DFT results

crystal	space group	system	functional	remark	result	measured
Ga3AlP2Sb2	No. 156	-	SevenNet-0 (machine-learned potential)	without LO-TO splitting	highest Γ-point phonon frequency 396 cm⁻¹	-
MnPtNi4	No. 65	-1.5% axial strain in the [100] direction	GGA-PBEsol	-	lowest zone-center optical phonon frequency (negative if imaginary) 142.1 cm⁻¹	-
CsAcO2	No. 194	-	DFT-LDA	-	incompressibility 70 GPa	-
MgBePb2As4	No. 82	-	GGA-PBEsol	-	lowest zone-center optical phonon frequency (negative if imaginary) 46.54 cm⁻¹	-
Nb3C2	R3m	-	GGA-PBEsol	-	cell volume per atom 13 Å^3/atom	-
B3 zinc oxide	-	-	PBE0-1/3	-	theoretical band gap 3.9 eV	band gap 3.27 eV (zinc blende)
Ca2SiO4 (dicalcium silicate)	No. 11	-	DFT-LDA	doubtful	cell volume per atom 12 Å^3/atom	Ca2SiO4 (P21/c): volume 14.02 Å³/atom (298 K, diffraction)
InAl3P3Sb	Pmm2	-	SG4	-	cell volume per atom 23 Å^3/atom	-
Cd4SiGeO8	F-43m	-	HLE16	-	mean clamped-ion dielectric constant 3.600; long-wavelength refractive index n_∞ averaged over polarisation directions 1.897; optical anisotropy Δn (n_e − n_o) 0.000	-
Ga4AlSb3As2	Imm2	-	HSE06 hybrid DFT	-	theoretical band gap 0.8 eV	-
InPOTeSe2	No. 1	-	GGA-PBEsol	doubtful: two programs disagree under PBEsol; without LO-TO splitting	highest Γ-point phonon frequency 953 cm⁻¹	-
Cs3Bi3Te2SSe3	No. 8	-	r2SCAN meta-GGA	-	effective mass of electrons 0.20 m₀	-
Ta3Pd	No. 223	-	MACE-MPA-0 (machine-learned potential)	-	isotropic aggregate V_P 4.425 km/s; transverse wave speed c_T in a polycrystalline solid 2.141 km/s; Θ_D (elastic) 278.4 K	-
zinc-blende SiGe	-	-	GFN1-xTB (tight binding)	-	cell volume per atom 23 Å^3/atom	-
NbIr	Cmmm	-	TASK	-	density of states N(E) averaged over approximately E_F ± 0.2 eV 0.721 states/eV per atom; mean carrier speed at the Fermi energy 4.753 10⁵ m/s	-
RhCuAl2	No. 225	-	WC	-	theoretical band gap 0.0 eV	-
Sc2AlN3	No. 71	-1.5% axial strain in the [001] direction	HSE06 hybrid DFT	-	cell length a 3.069 angstrom; unit-cell edge length b 4.456 angstrom; lattice constant c 9.048 angstrom; density 4.265 g cm⁻³; average distance from each atom to its closest neighbor 2.115 angstrom; shortest center-to-vertex distance in the N coordination polyhedron 2.080 angstrom	-
ScGaAl2N4	No. 99	-	GGA-PBEsol	doubtful	static dielectric constant κ 45	-
AgNCO	No. 63	(100) in-plane biaxial strain of -1%	r2SCAN+D3(BJ)	-	distance from O to its farthest first-shell neighbor 1.230 angstrom	-
Ti2TaNbCu8	C2/m	+2% biaxial strain in the (010) plane, other dimensions held	r2SCAN meta-GGA	without LO-TO splitting	highest Γ-point phonon frequency 297 cm⁻¹	-
ZrVS3Se	No. 156	-	rVV10	-	ΔH_f -1.2 eV per atom	-
CsRb2KH4	P4/mmm	-3% biaxial strain in the (001) plane	revTPSS	-	energy relative to the unstrained structure 5.286 meV per atom; mean in-plane stress (negative in compression) -1.047 GPa	-
Sc2InN3	No. 164	uniaxially strained by +1% along [0001], zero transverse strain	DD-PBE0	-	theoretical lowest direct band-gap energy E_dir 2.810 eV	-
Sc2GaN3	No. 11	-	r2SCAN meta-GGA	-	ΔH_f -1.5 eV per atom	-
InAl5GaP4Sb3	No. 8	-	vdW-DF-C09	doubtful: it includes the strain energy of another functional's geometry	ΔH_f -0.3 eV per atom	-
InAlTe2	No. 12	-	r2SCAN meta-GGA	-	density of states N(E) averaged over approximately E_F ± 0.4 eV 0.203 states/eV per atom; maximum phonon frequency at Γ (simulation cell) 260.6 cm⁻¹	-
HfTa5N6	P-6m2	-	r2SCAN meta-GGA	-	cell volume per atom 11 Å^3/atom	-
LiAgIn2Se3S	No. 1	-	GGA-PBEsol	doubtful	mean clamped-ion dielectric constant 7.463; long-wavelength refractive index n_∞ averaged over polarisation directions 2.732	-
LiSr2LaSe4	No. 10	-	DFT-LDA	-	cell volume per atom 27 Å^3/atom	-
alpha-PbO2-type germanium dioxide	-	-	GGA-PBEsol	-	static dielectric constant κ 14	GeO2 (phase not stated): static permittivity 7.44 (in the basal plane, 298 K, infrared)
ScAl2B6	No. 191	-	GGA-PBEsol	-	density of states N(E) averaged over approximately E_F ± 0.2 eV 0.180 states/eV per atom; Hill-averaged shear modulus G_H 151.8 GPa; isotropic Young's modulus in the Voigt–Reuss–Hill (VRH) scheme 362.6 GPa; single-crystal elastic constant C11 532.5 GPa; single-crystal elastic constant C12 104.6 GPa; single-crystal elastic constant C13 39.58 GPa	-
Rh3Sn	No. 194	-	DFT-LDA	-	density of states N(E) averaged over approximately E_F ± 0.2 eV 0.848 states/eV per atom	-